DFT results

formula & space group & system & functional & result & expt. \\
\hline
Ni$_3$La & R-3m, #166 & +2% axial strain in the [1-100] direction & DFT-PBEsol & volume 15 Å^3/atom & unstrained Ni3La (R-3m): volume 15.56 Å³/atom (diffraction) \\
NiPdPtFe & Pmmm, #47 & +3% equibiaxial strain in (001) & DFT-PBE & longest center-to-vertex distance in the Pd coordination polyhedron 2.738 Å; out-of-plane strain ε$_⊥$ for the (001) orientation -3.465 % & - \\
NbNa$_3$O$_8$ & I-42m, #121 & -2% equibiaxial strain in (001) & DFT-PBEsol & calculated energy band gap 2.6 eV & - \\
FeMnGe$_2$ & P6/mmm, #191 & +0.5% equibiaxial strain in (0001) & PET-OMat-S (machine-learned potential) & strain energy 0.729 meV per atom; average of the two in-plane principal stresses (tension taken as positive) 1.593 GPa & - \\